Within DFT-PBE, N2 Ti2 Zn1 in P4mm, no. 99 is found to have a cell volume per atom of 15.2 Å^3/atom.
Within DFT-PBEsol, LaNi2Ge2 in I4/mmm is found to have a cell volume per atom of 16.9 Å^3/atom.
Within PET-MAD-S 1.6 (machine-learned potential), Ag3 Cu1 In8 in C222, no. 21 is found to have a cell volume per atom of 21.8 Å^3/atom.
C4 Th1 Zn4 in I4/m, no. 87 was studied in DFT-PBEsol, where its cell volume per atom equals 12.6 Å^3/atom.
Within DFT-r2SCAN, Ge1 O6 Si2 in C2, no. 5 (biaxial ε∥ = -1%, (001) plane) is found to have a cell volume per atom of 12.7 Å^3/atom.
InBAs2 in P-4m2 (+3% biaxial strain in the (001) plane) was studied in PBEsol+D3(BJ), where its cell volume per atom equals 20.2 Å^3/atom.
Within GFN1-xTB (tight binding), ordered GaP0.25As0.75 in I-42m, no. 121 is found to have a cell volume per atom of 23.6 Å^3/atom.
Ag5 Ni1 Sn2 in Pm, no. 6 was studied in DFT-PBEsol, where its cell volume per atom equals 17.1 Å^3/atom.
Within PBE+U, Cl4 Eu1 Hg1 in I4_1/a, no. 88 is found to have a cell volume per atom of 28.6 Å^3/atom.
Co1 Fe8 Mn3 in R32, no. 155 (ε_[1-100] = -2.25%, uniaxial) was studied in DFT-PBEsol, where its cell volume per atom equals 9.8 Å^3/atom.
Within PET-OMat-S (machine-learned potential), Mo4 Ta1 Ti1 in Amm2, no. 38 (ε_[001] = +0.8%, uniaxial) is found to have a cell volume per atom of 16.2 Å^3/atom.
willemite-II Si3N4 in I-43d (at 2 GPa) was studied in MS2, where its cell volume per atom equals 9.5 Å^3/atom. Measurements on Si3N4 (P63/m) at ambient pressure find a volume of 10.39 Å³/atom (200 K, diffraction).
Al3 B8 Mg1 in Pmmm, no. 47 (biaxial ε∥ = +1.2%, (001) plane) was studied in DFT-PBEsol, where its cell volume per atom equals 8.8 Å^3/atom.
HfSi3O8 in Fmm2 was studied in PET-OMat-S (machine-learned potential), where its cell volume per atom equals 20.7 Å^3/atom.
Au1 In1 O3 in C2/c, no. 15 was studied in PET-MAD-S 1.6 (machine-learned potential), where its cell volume per atom equals 13.4 Å^3/atom.
Within RPBE, ordered MgTe0.25Se0.75 in R3m, no. 160 (biaxial ε∥ = -3%, (0001) plane) is found to have a cell volume per atom of 28.4 Å^3/atom.
Co1 Ni1 Ru1 Si6 in P3m1, no. 156 was studied in PET-OMat-S (machine-learned potential), where its cell volume per atom equals 13.8 Å^3/atom.
Within DFT-PBE, trigonal Se in P3221 (remark: doubtful: it relaxed to a cell whose proportions differ from the given one's by over 8%) is found to have a cell volume per atom of 29.9 Å^3/atom. Experiment gives Se (P3221) a volume of 27.26 Å³/atom (diffraction).
Within rigid-ion Morse (force field), Ge1 O8 Zr3 in I-42m, no. 121 (ε_[110] = -1%, uniaxial) is found to have a cell volume per atom of 11.1 Å^3/atom. As measured, unstrained Ge1 O8 Zr3 (I-42m) has a volume of 10.91 Å³/atom (diffraction).
Within PET-OMat-S (machine-learned potential), Cd2SnSiO6 in R3 (-3.6% biaxial strain in the (10-10) plane) is found to have a cell volume per atom of 11.6 Å^3/atom.
Within revTPSS, LuYAl2O6 in Fm-3m is found to have a cell volume per atom of 9.9 Å^3/atom.
Within r2SCAN+rVV10, cubic GeSe is found to have a cell volume per atom of 21.9 Å^3/atom. Experimentally, GeSe (Pnma) has a volume of 22.57 Å³/atom (diffraction).
Within MACE-MPA-0 (machine-learned potential), ordered Hf0.5Zr0.5O2 in Pmmn, no. 59 (biaxial ε∥ = -1.6%, (001) plane) is found to have a cell volume per atom of 11.2 Å^3/atom.
B27 TiSi (ε_[010] = -2.4%, uniaxial) was studied in DFT-PBE, where its cell volume per atom equals 14.8 Å^3/atom.